First-principles data

formula	symmetry	case	theory	remark	computed energy gap [eV]	expt.
Al2O3	R-3	(11-20) surface, 7.2 Å film	DFT (PBE)	-	3.65	bulk Al2O3 (phase not stated): band gap 8.8 eV (approximate)
Zn2SSe	R3m	(11-20) facet, t_film = 7.8 Å	HSE06@PBE	-	3.28	-
SnGeSi	P3m1	(11-20) surface, 6.2 Å film, hydrogen-capped	DFT (PBE)	-	1.45	-
zinc-blende AlAs	F-43m	(110) facet, t_film = 10.1 Å	HSE06@PBE	-	1.50	bulk AlAs (F-43m): band gap 2.15 eV (300 K)
TiVC2	P4/mmm	-	DFT (LDA)	-	0.00	-
Si3C2Ge	C222_1	(110) facet, t_film = 13.6 Å	DFT (PBEsol)	-	0.52	-
MgS	P63mc	-	HSE06@PBE	-	4.37	-
AlTaO4	-	thin film exposing the (001) face, approximately 10 Å thick	optB88-vdW	-	3.08	-
ThCr2Si2-type SrCo2P2	-	(101) facet, t_film = 7.1 Å	DFT (PBE)	-	0.00	-
rutile SnO2	P42/mnm	-	HSE06@PBE	-	2.73	band gap 3.7 eV (rutile)
stishovite (SiO2)	P4_2/mnm	(100) facet, t_film = 10.5 Å	HSE06@PBE	-	6.68	bulk SiO2 (P42/mnm): optical gap 8.75 eV (single crystal, 290 K, optical absorption threshold)
In3P2Sb	Imm2	(010) facet, t_film = 19.3 Å	DFT (PBE)	-	0.33	-
InSb3Se4Te2	-	two-dimensional (2D) nanosheet	DFT (PBE)	-	0.55	-
Ta2VC3	P-3m1	(10-10) facet, t_film = 10.8 Å	DFT (PBE)	-	0.00	-
alpha-SnSe	-	two-dimensional (2D) nanosheet, 1L	DFT (LDA)	-	0.86	SnSe (alpha phase, Pnma): band gap 1.4 eV (few layers, film, 6 layers, 4.2 K, scanning tunneling spectroscopy)
Fe2TaVO8	Amm2	-	DFT (PBE)	doubtful: the gap is so narrow that the bands may be crossed or inverted	0.03	-